Formula & Space group & Case & observed & Theory & Computed band gap [eV] \\
\hline
PdRu2Si2 & P4/mbm, no. 127 & - & - & PBEsol & 0.00 \\
AlB2-type HfB2 & - & -1% axial strain in the [1-100] direction & unstrained HfB2 (P6/mmm): band gap = 0 eV (a metal, no gap) & r²SCAN & 0.00 \\
Al5GaSb6 & Pmm2, no. 25 & - & - & GLLB-SC & 1.64 \\
TiNbSi4 & C2/m, no. 12 & - & - & SG4 & 0.00 \\
AlBN2 & Pmn21, no. 31 & biaxial ε∥ = +3%, (100) plane & - & DD-RSH-CAM & 5.94 \\
In2Pb2STe4 & P-3m1, no. 164 & - & - & rVV10 & 0.00 \\
Al2GaCo & Cmcm, no. 63 & - & - & PBEsol & 0.00 \\
ordered Mg0.75Cd0.25As2 & C222, no. 21 & - & - & B1WC & 1.59 \\
RbAuSe & Cmcm & on the lattice of CsAuSe & - & GW (G0W0 from PBE) & 3.05 \\
monoclinic NbAlO4 & - & biaxial ε∥ = -2%, (001) plane & - & revPBE0 & 5.96 \\
SrP & C2/m, no. 12 & - & - & r2SCAN+SOC & 0.00 \\
zinc-blende GaSb & F-43m, no. 216 & biaxial ε∥ = +1%, (001) plane & unstrained GaSb (ZnS type, F-43m): band gap = 0.7 eV (298 K) & HSE06 & 0.63 \\
SnCu2Ca2 & Cmmm, no. 65 & - & - & HISS & 0.00 \\
SiP & R-3m, no. 166 & under 1.5 GPa pressure & SiP (Cmc21) at ambient pressure: band gap = 1.71 eV & evGW@r2SCAN & 0.85 \\
CrVO4-type InPO4 & - & - & band gap = 4.5 eV (orthorhombic) & M05-2X & 8.20 \\
GaBP2 & R3m, no. 160 & +3% [1-100] uniaxial strain, lateral dimensions fixed & - & r2SCAN+D3(BJ) & 0.65 \\
Ga3Tl3SeS2Te3 & P1, no. 1 & - & - & r2SCAN+D3(BJ) & 0.59 \\
Al2Cs2As2S & C2/m, no. 12 & under 4 GPa pressure & - & HSE06 & 2.23 \\
GaAgGeSe4 & I-4, no. 82 & -1.2% axial strain in the [100] direction & unstrained Ag0.5Ga0.5Ge0.5Se2 (alloy, I-42d): band gap = 1.86 eV & r²SCAN & 1.61 \\
Ra2NaO6Br & Fm-3m, no. 225 & - & - & WC & 0.78 \\
Ag2CuAl & P4/mmm & - & - & HISS & 0.00 \\
Sn3Ga3Sr2BaH3 & R3, no. 146 & in the BaSr2In3Sn3H3 lattice & - & PBEsol & 0.00 \\
Ti2CN & Pmma, no. 51 & - & - & HSE06 & 0.00 \\
Cs2AsCl5 & I4mm, no. 107 & - & - & HSE06 & 4.16 \\